Experimentally, unstrained Cu2HgI4 (I-42m) has a volume of 32.45 Å³/atom (diffraction). When beta-Cu2HgI4 (I-42m) (+1.5% uniaxial strain along [001]) is calculated with MACE-MPA-0+D3(BJ) (machine-learned potential), the mean atomic volume is 32 Å³ per atom.

We ran PBEsol+SOC on cubic LaYAuZn intermetallic (#216) and found that its N(E) within ~0.2 eV of EF is 0.873 states/eV per atom, its average Fermi velocity is 3.763 10⁵ m/s, its G_VRH is 23.34 GPa, its polycrystalline Young's modulus (Hill) is 63.17 GPa, its elastic tensor component C11 is 95.64 GPa and its elastic tensor component C12 is 59.83 GPa.

We ran r2SCAN on tetragonal GaAl4As4P (#119) and found that its formation energy from the elements is -0.6 eV per atom.

In the lab, unstrained Hf3N4 (I-43d) shows a volume of 10.75 Å³/atom (diffraction). When monoclinic hafnium(IV) nitride (Hf3N4) (#12) (-2.25% biaxial strain in the (001) plane) is calculated with LDA, the mean atomic volume is 12 Å³ per atom.

We ran WC on hexagonal CsAgTe (cesium silver telluride) (#194) and found that its computed lowest direct bandgap is 0.526 eV.

When tetragonal MgPtGa3 intermetallic (#107) is calculated with HSE12s, the mean atomic volume is 18 Å³ per atom.

When Zr2InN MAX phase (+0.75% uniaxial strain along [0001]) is calculated with HSE06, the lowest zone-centre optic mode frequency (negative when imaginary) is 65.32 1/cm.

We ran HSE06 on tetragonal Na2InGaS4 (sodium indium gallium sulfide) (#82) and found that its average electron effective mass is 0.30 m_e.